Simulation summary

[B1WC] Sb2Se2Te (space group R3m): calculated min. direct gap = 0.861 eV
[DFT (r2SCAN)] Ga3N2P (space group R32), on the lattice of Ga3N2As: calculated min. direct gap = 2.150 eV
[hybrid DFT (HSE06)] tantalum(V) oxide (Ta2O5) (space group C2/m), +1.5% shear strain between [001] and [010]: calculated min. direct gap = 4.881 eV, median photon energy hν for optical transitions = 9.636 eV, strain energy per atom = 0.297 meV per atom, τ_shear = 0.352 GPa; vs measured: unstrained Ta2O5 (Amm2): band gap = 4.0 eV (powder, diffuse reflectance)
[r2SCAN+SOC] CdHgS2 (space group Pna21), -1.5% biaxial strain in the (001) plane: calculated min. direct gap = 0.676 eV
[r2SCANh] Y3TaO7 (space group Cmcm): calculated min. direct gap = 4.962 eV
[DFT (LDA)] C14H24Si2 (space group C2/m), at 1.5 GPa: calculated min. direct gap = 4.525 eV
[TASK] bismuth(III) telluride (Bi2Te3) (space group R-3c): calculated min. direct gap = 1.254 eV; vs measured: Bi2Te3 (R-3m): smallest direct gap = 0.18 eV
[hybrid DFT (HSE06)] PbSn4Te5 (space group C2/m): calculated min. direct gap = 0.396 eV